crystal; symmetry; case; method; computed smallest direct gap [eV]; measured
Mg2Zn2S3Se; P3m1; (11-20) surface, 3.9 Å film; r²SCANh; 4.204; -
β-H₂CdO₂; -; -; PBEsol; 1.891; -
Ga3Al2As5; Imm2; (100) surface, 8.1 Å film; PBE0@PBE; 2.411; Al0.40Ga0.60As (alloy, F-43m): band gap 1.92 eV (film, 296 K, band-edge photoluminescence peak energy, composition by AES)
hexagonal trirubidium antimonide(0001) surface; -; 11.1 Å thin film; HSE06@PBE; 0.945; Rb3Sb (cubic, Li3Bi type, Fm-3m): band gap 1.0 eV (p-type)
4H-gallium monoselenide; -; -; HSE06@PBE; 1.515; GaSe (P63mc): band gap 3.0 eV (film, 2 layers, 77 K, scanning tunnelling spectroscopy)
Al₂NP(11-20) surface; P3m1; 5.2 Å thin film; HSE06; 2.485; -
GaS; R-3m; -; HSE06@PBE; 2.239; GaS (3-layer polytype, R-3m): band gap 2.55 eV (film, room-temperature photoluminescence)
diarsenic triselenide (As₂Se₃); C2/m; nanosheet, thickness 1 layer; PBEsol+D3; 0.948; bulk As2Se3 (phase not stated): smallest direct gap 2.0 eV (single crystal, 300 K, optical absorption)
ZrWN₂O₂(010) surface; Pc; 15.3 Å thin film; PBE; 1.709; -
In₂SeS; C2/m; nanosheet, thickness 1 layer; LAK; 2.264; -
In3Al2P5; I-4m2; (100) surface, 8.1 Å film; PBE; 1.521; In3Al2P5 (alloy, P63mc): band gap 2.23 eV (nanostructure, 300 K, photoluminescence)
BiSb3Se4Te2; Pm; sheet, 2 layers; PBE+D3(BJ); 0.514; -
LiGaSSe; Pmn21; -; PBE; 0.899; -
Sr₂MgH₆; -; slab model of the (10-10) surface, approximately 9 Å thick, indexed in the ordered unit cell, with Br on the outermost H sites; HSE06@PBE; 3.231; -
CdZn₃S₄; -; slab model of the (11-20) surface, approximately 8 Å thick, indexed in the ordered unit cell, with Se on the outermost S sites; HSE06@PBE; 3.242; -
SnSiO₄(010) surface; Cmmm; 6.5 Å thin film; PBE; 1.597; -